First-principles data

With PBEsol, we obtain for rhombohedral AgAu2Sb (space group R-3m, no. 166) (external pressure of 4.5 GPa) a volume of 18.4 Å³/atom.

Calculations on TaNbP2 (space group Imm2) with PET-OMAD-S (machine-learned potential) yield a volume of 15.5 Å³/atom.

With MACE-MPA-0 (machine-learned potential), we obtain for monoclinic Li7Mn4RhO12 (space group C2, no. 5) a volume of 9.2 Å³/atom.

With MACE-MPA-0 (machine-learned potential), we obtain for orthorhombic Sr2OI2 (space group Ibam, no. 72) a volume of 32.9 Å³/atom. Experimentally, it has a volume of 31.09 Å³/atom (173 K, diffraction).